Simulation summary

When In2Ba5Se8 (space group Cmcm, #63) is calculated with r2SCAN+rVV10, the enthalpy of formation is -1.78 eV per atom.
As measured, Si (phase not stated) has a bulk modulus of 97.8 GPa (isothermal, zero pressure). When hexagonal diamond Si is calculated with r2SCAN, Reuss's bound at 300 K, the bulk modulus (Reuss bound) at 300 K calculated with r²SCAN is 95.0 GPa.
When β-ZrNBr is calculated with Meep, on r2SCAN with the gap of HSE06, the wire-grid extinction ratio (ER) at λ = 193 nm is 39.2 dB and the wire-grid transmittance T at λ = 193 nm is 19 %.
We ran r²SCAN on CaLa(O2)2F (space group Cmcm) and found that its net magnetization is 0.00 μB/atom.
When Mg3Li2Rb2H3F7 (space group I4mm, #107) is calculated with r2SCAN+rVV10, the net magnetization is 0.00 μB/atom.
Experimentally, AlNi (Pm-3m) has a volume of 11.96 Å³/atom (diffraction). When beta-AlNi is calculated with PBEsol, at 300 K with vibrations, the V(300 K) from PBEsol including phonons is 11.88 Å³/atom.
We ran r²SCAN on Sc11TiO16 (space group I4/mmm) and found that its optical transmission window width above the lowest-energy plasmon is 0.70 eV, its bandwidth of hyperbolic dispersion is 0.10 eV, its chroma C* is 78, its CIE 1976 lightness (L*) is 66, its a* (+ red, − green) is 30 and its CIELAB yellow-blue coordinate b* is 71.
When CsAu2In3 (space group R-3m) (spin-orbit: if heavy) is calculated with the Boltzmann equation for a metal (r2SCAN, scaled by Ziman's formula, with PBEsol's spin-orbit correction), the electrical resistivity due to phonon scattering at 77 K in the Ziman approximation, using r2SCAN with any correction for spin-orbit interaction is 6.40 μΩ-cm.
We ran r2SCAN+rVV10 on BiSr2F2 (space group I4/mmm, #139) and found that its calculated bandgap is 0.00 eV.
We ran r2SCAN's bands fitted to HSE06's (with spin-orbit coupling) on Bi3LaSr3 (space group Cc, #9) and found that its Eg of the adopted band structure in HSE06 with spin-orbit interaction is 0.42 eV.
We ran r2SCAN+rVV10 on SbSe (space group P21/m, #11) and found that its calculated smallest direct gap is 0.37 eV.
We ran vdW-DF-cx on Y2TlTe4 (space group R-3m, #166) and found that its mass per unit volume is 6.38 g/cm³, its formation energy with respect to competing phases is 106 meV per atom and its density of states at the Fermi level is 0.45 per eV per atom.
We ran r²SCAN on ordered PbSe0.5S0.5(21-34) (space group R-3m, #166) and found that its surface formation energy is 0.27 J/m2.
We ran r2SCAN+rVV10 on NdCsO2 (space group P63/mmc, #194) (temperature: 300) and found that its κph ∥ c (300 K, BTE, r2SCAN) is 4.41 W/(m K).
When SnTe3O8 (space group Ia-3, #206) is calculated with r2SCAN, over all directions, the effective mass of electrons is 1.17 m_e.
When BiPtPdSc2Sb (space group I212121, #24) is calculated with HSE06, the net magnetization is 0.00 μB/atom.
When Sn2Nb4TaTi (space group P-4m2, #115) is calculated with r²SCAN, the atomic volume is 18.5 Å³/atom.
When SnO2 (P42/mnm) is measured, the cohesive energy is 1381.1 kJ/mol, or 4.7714 eV per atom (enthalpy of atomisation at 298.15 K). When SnO2 (cassiterite, P42/mnm) is measured, the density is 6.9 g/cm³ (specific gravity). When SnO2 (space group I-43m) is calculated with r2SCAN+rVV10, the mass per unit volume is 3.01 g/cm³, the formation energy with respect to competing phases is 570 meV per atom and the cohesive energy of the solid is 4.44 eV per atom.
As measured, HfSiO4 (I41/amd) has a highest zone-centre phonon of 1022 cm⁻¹ (powder, Raman spectroscopy). When HfSiO4 (space group I41/amd) is calculated with r²SCAN, the highest Γ-point phonon frequency without LO–TO splitting is 1026 cm⁻¹, the frequency of the most intense Raman mode in the 120–400 cm⁻¹ range is 344 cm⁻¹, the differential Raman cross-section per unit volume of the most intense peak between 120 and 400 cm⁻¹ is 56.5 10⁻⁹ per cm and steradian, the area of the dominant Raman band in the 120–400 cm⁻¹ window normalised to the whole-spectrum area is 27 % and the total Raman scattering efficiency in the 120–400 cm⁻¹ range (excluding LO modes) is 84.0 10⁻⁹ per cm and steradian.
We ran r2SCAN+rVV10 on W2B3 (space group R-3m, #166) and found that its formation energy with respect to competing phases is 91 meV per atom and its density of states at the Fermi level is 0.33 per eV per atom.
When hollandite TiO2 (space group I4/m, #87) is calculated with r²SCAN, the net magnetization is 0.00 μB/atom.
When BaLaCuTe3 (space group Pnma) (temperature: 300) is calculated with Boltzmann equation in r2SCAN, the orientationally averaged κ_lat at 300 K from r2SCAN is 1.03 W/(m K), the κ_lat along the lowest-conductivity axis (T = 300 K, BTE, r²SCAN) is 0.85 W/(m K), the ratio of largest to smallest principal lattice thermal conductivity at 300 K from the phonon Boltzmann equation at the r²SCAN level is 1.54, the mean relative spectral width of the phonon modes at 300 K from Boltzmann transport theory at the r²SCAN level is 3.05 % and the wave-like tunneling fraction of the lattice thermal conductivity at 300 K from the Boltzmann transport equation with r2SCAN is 17.21 %.
We ran r²SCAN on Sm2Au9Al3 (space group C2/c) and found that its modulus of rigidity (G) is 33 GPa and its Young's modulus is 91 GPa.
When Cd2Te3I2Br2 (space group P-3m1, #164) is calculated with r2SCAN+D4, the net magnetization is 0.00 μB/atom.
When ScTi6C3 (space group R-3m) is calculated with r²SCAN, the highest Γ-point phonon frequency without LO–TO splitting is 635 cm⁻¹, the lowest optical phonon frequency is 58 cm⁻¹ and the Sc vibrational wavenumber (in phase with its own images) is 120 cm⁻¹.
We ran r2SCAN+rVV10 on ThSrAs2 (space group Fd-3m, #227) and found that its mass per unit volume is 6.65 g/cm³, its formation energy with respect to competing phases is -88 meV per atom and its cohesive energy of the solid is 5.20 eV per atom.
We ran HSE06 on HgCs2SiTe4 (space group C2/c, #15) and found that its calculated bandgap is 1.65 eV.
When Ga3Ca2Si3O12F (space group P21/m, #11) is calculated with HSE06, the calculated smallest direct gap is 5.69 eV.
We ran r2SCAN+rVV10 on ZnB2Se4 (space group I-4, #82) and found that its modulus of rigidity (G) is 46 GPa and its Young's modulus is 114 GPa.
We ran r²SCAN on NiSi4P3 (space group R3m, #160) and found that its bulk modulus K is 107 GPa.
When Sb4As2Te3 (space group P-3m1, #164) is calculated with r2SCAN+D4, the lowest zone-centre optical mode frequency is -68 cm⁻¹ and the highest Γ-point phonon frequency without LO–TO splitting is 176 cm⁻¹.
We ran r²SCAN on W5In3O15 (space group P4/mbm, #127) and found that its enthalpy of formation is -1.98 eV per atom.